First-principles data

intermetallic Pt13Ag3 (P-6m2) was studied in DFT (r2SCAN), where its formation energy from the elements equals 0.0 eV per atom. chalcopyrite AgInTe2 was studied in DFT (r2SCAN), where its formation energy from the elements equals -0.4 eV per atom. As measured, it has a formation enthalpy of -115.1 kJ/mol, or -0.2982 eV/atom (powder, 298 K, solid-state EMF at 420-489 K). Within DFT (r2SCAN), Al3SiS6 (P-6) is found to have a formation energy from the elements of -1.0 eV per atom. Within DFT (r2SCAN), Sc6O5N (P4/mmm) is found to have a formation energy from the elements of -3.0 eV per atom. Within DFT (r2SCAN), AgSbO3 (F-43m) is found to have a formation energy from the elements of -1.2 eV per atom. Within r²SCAN+rVV10, K2NaInP2 (potassium sodium indium phosphide) (Ibam) is found to have a formation energy from the elements of -0.6 eV per atom. Within r²SCANh, TiW3O8 (P63mc) is found to have a formation energy from the elements of -2.3 eV per atom. Ta4ReRu (Cmmm) was studied in DFT (r2SCAN), where its formation energy from the elements equals -0.4 eV per atom. Within r²SCAN+rVV10, RbGeI3 (Pna21) is found to have a formation energy from the elements of -0.9 eV per atom. Within DFT (r2SCAN), Sc3Ge2SbTe8 (C2/m) is found to have a formation energy from the elements of -0.7 eV per atom. Within DFT (r2SCAN), Y3RhO (yttrium rhodium oxide) (Cmcm) is found to have a formation energy from the elements of -1.6 eV per atom. intermetallic LiMg4Cd4 (P-3m1) was studied in DFT (r2SCAN), where its formation energy from the elements equals -0.1 eV per atom. intermetallic Ca4Pd3Ag (Im-3m) was studied in DFT (r2SCAN), where its formation energy from the elements equals -0.6 eV per atom. Ta2As (tantalum arsenide) (P4/nmm) was studied in r²SCAN+rVV10, where its formation energy from the elements equals -0.4 eV per atom. Within B3LYP, NaScTi7O16 (sodium scandium titanium oxide) (Pmm2) is found to have a formation energy from the elements of -3.3 eV per atom. Within r²SCANh, rhombohedral GeTe is found to have a formation energy from the elements of 0.0 eV per atom. Experiment gives it a formation enthalpy of -33.4 kJ/mol (298 K).